Calculated properties

Task: estimate the GLLB-SC result for BeZn<sub>3</sub>Se<sub>3</sub>S (space group R3m).
Answer: calculated band-gap energy 3.2 eV

Q: What does LDA give for a Ni<sub>3</sub>Sn(100) slab (space group I4/mmm) (d<sub>slab</sub> = 3.8 Å)?
A: The calculated band-gap energy is 0.0 eV.
In the lab, bulk Ni3Sn (P63/mmc) shows a band gap of 0 eV (a metal, no gap).

Task: estimate the HSE03 result for Co6Ga5Ge (space group Cmmm).
Answer: calculated band-gap energy 0.0 eV

Task: estimate the HISS result for a NbCo(001) slab (space group Pnma) (d<sub>slab</sub> = 10.0 Å).
Answer: calculated band-gap energy 0.0 eV

Task: estimate the PBEsol+DMFT result for a Ba<sub>2</sub>CuP<sub>2</sub>O<sub>8</sub>(001) slab (space group C2/m) (d<sub>slab</sub> = 13.2 Å) (remark: not the ground state).
Answer: calculated band-gap energy 3.8 eV

Task: estimate the r2SCAN result for a Ca<sub>6</sub>Sn<sub>2</sub>O(0001) slab (space group P-3m1) (d<sub>slab</sub> = 11.3 Å).
Answer: calculated band-gap energy 0.0 eV

Q: What does r2SCAN+rVV10 give for a CoPt<sub>4</sub>Ni(110) slab (space group P4/mmm) (d<sub>slab</sub> = 7.7 Å)?
A: The calculated band-gap energy is 0.0 eV.

Q: What does v2-sregTM give for the (100) surface of CaIr2SiGe (space group I4mm) (4.1 Å film)?
A: The calculated band-gap energy is 0.0 eV.

Q: What does HISS give for inverse Heusler Mn<sub>2</sub>CoGa (space group F-43m)?
A: The calculated band-gap energy is 0.0 eV.
In the lab, Mn2CoGa (F-43m) shows a band gap of 0 eV (metallic, no gap).

Task: estimate the HISS result for a KCuTe(11-20) slab (space group P-6m2) (d<sub>slab</sub> = 19.7 Å).
Answer: calculated band-gap energy 2.1 eV

Task: estimate the HSE06 result for CdGePAs (space group I212121).
Answer: calculated band-gap energy 1.1 eV

Q: What does HSE06 give for a Sc<sub>3</sub>Ir<sub>2</sub>In<sub>3</sub>(10-10) slab (space group P-62m) (d<sub>slab</sub> = 19.2 Å)?
A: The calculated band-gap energy is 0.0 eV.

Task: estimate the HSE06 result for Hf<sub>2</sub>IrAl<sub>8</sub> (space group P4/mmm).
Answer: calculated band-gap energy 0.0 eV

Q: What does HSE06+D3(BJ) give for AgSCO<sub>3</sub>F<sub>3</sub> (space group R-3)?
A: The calculated band-gap energy is 4.7 eV.

Task: estimate the r2SCAN result for Fe<sub>4</sub>Pt<sub>3</sub>Pd (space group P-1).
Answer: calculated band-gap energy 0.0 eV

Q: What does BEEF-vdW give for CaZnGe (space group P6<sub>3</sub>/mmc)?
A: The calculated band-gap energy is 0.0 eV.

Q: What does HSE06 give for a sheet of GeAs<sub>2</sub>Te<sub>4</sub> (space group R-3m) (N = 2 layers)?
A: The calculated band-gap energy is 0.7 eV.

Task: estimate the r2SCAN result for a CsSrBiBr<sub>6</sub>(11-20) slab (space group P312) (d<sub>slab</sub> = 3.8 Å).
Answer: calculated band-gap energy 2.8 eV

Q: What does r2SCAN+SOC give for the (11-20) surface of SrZn2In (space group R3m) (8.8 Å film)?
A: The calculated band-gap energy is 0.0 eV.

Task: estimate the HSEsol result for a Mg<sub>2</sub>Ru<sub>2</sub>P(100) slab (space group P4/mbm) (d<sub>slab</sub> = 12.0 Å).
Answer: calculated band-gap energy 0.0 eV

Task: estimate the HSE06 result for the (100) surface of Ag3Te (space group I4/mmm) (4.3 Å film).
Answer: calculated band-gap energy 0.7 eV

Q: What does PBEsol give for a ScNi<sub>2</sub>Ge<sub>2</sub>(100) slab (space group I4/mmm) (d<sub>slab</sub> = 5.8 Å)?
A: The calculated band-gap energy is 0.0 eV.

Q: What does PBEsol give for Co2AuAgSn4 (space group C2/m)?
A: The calculated band-gap energy is 0.0 eV.

Q: What does HSE06 give for ScPdCuSn (space group F-43m)?
A: The calculated band-gap energy is 0.0 eV.

Q: What does PBEsol give for β-copper pyrovanadate (remark: not the ground state; doubtful: the gap is so narrow that the bands may be crossed or inverted)?
A: The calculated band-gap energy is 0.1 eV.
Experiment gives it a band gap of 2.22 eV (powder, diffuse reflectance).

Task: estimate the HSE06 result for a B<sub>5</sub>N<sub>4</sub>P(100) slab (space group I-4) (d<sub>slab</sub> = 9.0 Å).
Answer: calculated band-gap energy 2.6 eV

Q: What does HSE06 give for the (010) surface of NbW (space group Cmmm) (6.8 Å film)?
A: The calculated band-gap energy is 0.0 eV.

Task: estimate the HSE06 result for the (110) surface of CrPd4 (space group I4/m) (12.9 Å film) (remark: not the ground state).
Answer: calculated band-gap energy 0.0 eV

Task: estimate the PBEsol result for a TlSe-type thallium monosulfide(100) slab (d<sub>slab</sub> = 11.5 Å).
Answer: calculated band-gap energy 0.9 eV
Experimentally, bulk TlS (I4/mcm) has a band gap of 1.1 eV (single crystal).

Task: estimate the HSE06 result for an ordered Si<sub>0.5</sub>Sn<sub>0.5</sub>(001) slab (space group P4<sub>3</sub>22) (hydrogen-terminated film, 11.9 Å thick).
Answer: calculated band-gap energy 1.6 eV

Q: What does r2SCAN+D3(BJ) give for a sheet of Ta3TeI7 (space group P63mc) (1 layer)?
A: The calculated band-gap energy is 0.9 eV.

Q: What does HSE12s give for a La<sub>3</sub>Cu<sub>2</sub>Zn<sub>7</sub>(100) slab (space group C2/m) (d<sub>slab</sub> = 8.8 Å)?
A: The calculated band-gap energy is 0.0 eV.